DFT results

Sc2 Te3 (No. 167); r²SCAN; E<sub>form</sub>: -1.4 eV atom⁻¹
MnFe7 (Fm-3m); PBEsol (remark: doubtful); lowest q = 0 optical phonon frequency ν<sub>opt</sub> (minus sign if imaginary): 131.4 cm^-1
Br4 Ge1 (No. 121), constrained to the SiBr<sub>4</sub> lattice; HSE06+D3; theoretical VBM–CBM gap: 4.4 eV
B3 Ca4 N6 Na1 (No. 229); PBEsol; elastic constant C<sub>44</sub>: 33.26 GPa; Hill-averaged Poisson ratio: 0.267; aggregate compressional wave velocity V<sub>P</sub>: 7.611 km/s; transverse elastic wave velocity in the polycrystal: 4.292 km/s; elastic-constant Debye temperature T<sub>D</sub>: 600.1 K
Cu1 Ga1 Sr1 Zn2 (No. 44); PBEsol; aggregate compressional wave velocity V<sub>P</sub>: 4.027 km/s; transverse elastic wave velocity in the polycrystal: 2.105 km/s; elastic-constant Debye temperature T<sub>D</sub>: 263.0 K
C3 Si1 Ta1 Ti1 (No. 156); optB88-vdW; E<sub>form</sub>: -0.1 eV atom⁻¹
Ge1 Ni2 Pd1 Pt1 Si1 (No. 99), uniaxial strain ∥ [110]: -0.8%; r²SCAN; density of states within about 0.2 eV of the Fermi energy: 0.167 states/eV per atom; energy relative to the unstrained structure: 0.644 meV/atom; applied uniaxial stress (σ > 0 for tension): -1.947 GPa
Hf1 O8 Zn6 (No. 225); optPBE-vdW; E<sub>form</sub>: -1.8 eV atom⁻¹
B1 Ca1 Pd3 (No. 99), shear strain of +4.5% between the [001] and [110] directions; AM05; density of states within about 0.2 eV of the Fermi energy: 0.389 states/eV per atom; energy relative to the unstrained structure: 0.657 meV/atom; shear stress τ: 0.329 GPa
Ag2ZnSn (Cmmm); r²SCAN; ρ: 8.851 g/cm³; mean distance to the closest neighbouring atom: 2.905 angstrom; unit-cell parameter a: 5.810 angstrom; lattice parameter b: 8.605 angstrom; lattice parameter c: 3.000 angstrom; mean bond length between the Sn site and its 12 nearest neighbours: 2.983 angstrom
Al1 Au3 Zn2 (No. 65), pressure: 2.5 GPa; PBEsol; density of states within about 0.2 eV of the Fermi energy: 0.213 states/eV per atom
O1 Sc2 Se1 (No. 166); PBEsol; E<sub>form</sub>: -2.2 eV atom⁻¹
ordered Sc<sub>0.5</sub>Ga<sub>0.5</sub>N (No. 129); LDA; cell volume per atom: 10 Å³ per atom
Nb1 Pt2 Rh2 V1 Zn2 (No. 21); AM05; density of states within about 0.4 eV of the Fermi energy: 0.677 states/eV per atom; spin polarisation near the Fermi level: 22.30 %; largest atomic spin magnetic moment: 0.491 μB
Hg2 S3 Se3 Zn4 (No. 156), uniaxially strained by +2% along [0001], zero transverse strain; PBEsol; theoretical lowest direct band-gap energy E<sub>dir</sub>: 0.382 eV
Co6 Mo1 Ti1 (No. 123); PBEsol; density of states within about 0.2 eV of the Fermi energy: 0.933 states/eV per atom; polycrystalline shear modulus in the Voigt-Reuss-Hill approximation: 154.3 GPa; isotropic Young's modulus in the Voigt–Reuss–Hill (VRH) scheme: 387.7 GPa; elastic constant C<sub>11</sub>: 410.3 GPa; elastic constant C<sub>12</sub>: 194.4 GPa; elastic constant C<sub>13</sub>: 193.8 GPa
Al4 As3 Ga1 P2 (No. 160); OFR2; hole eff. mass (directional harmonic avg.): 0.256 m_e
delta-AuSn, uniaxial strain ∥ [0001]: +0.5%; PET-MAD-S 1.6 (machine-learned potential); cell volume per atom: 23 Å³ per atom; vs measured: unstrained AuSn (P63/mmc): volume 22.35 Å³/atom (diffraction)
Be3 S2 Se2 Zn1 (No. 160), ε<sub>biax</sub> = -4.5% in the (0001) plane, all other strains zero; HSE06; theoretical lowest direct band-gap energy E<sub>dir</sub>: 3.421 eV
Ca1 Mo1 O6 Pb2 (No. 12); N12; polycrystalline shear modulus in the Voigt-Reuss-Hill approximation: 38.87 GPa; isotropic Young's modulus in the Voigt–Reuss–Hill (VRH) scheme: 103.7 GPa; Hill-averaged Poisson ratio: 0.334; aggregate compressional wave velocity V<sub>P</sub>: 4.497 km/s; transverse elastic wave velocity in the polycrystal: 2.244 km/s
Ca1 Cu2 Se4 Si1 (No. 121); r²SCAN+rVV10; E<sub>form</sub>: -0.8 eV atom⁻¹
Sb4Se3 (R-3m), -2% uniaxial strain along [1-100]; rVV10; cell volume per atom: 29 Å³ per atom
Hg4 S1 Se1 Te2 (No. 8); r²SCAN; cell volume per atom: 31 Å³ per atom
Al1 As4 Ga5 P2 (No. 146); LDA; theoretical lowest direct band-gap energy E<sub>dir</sub>: 0.848 eV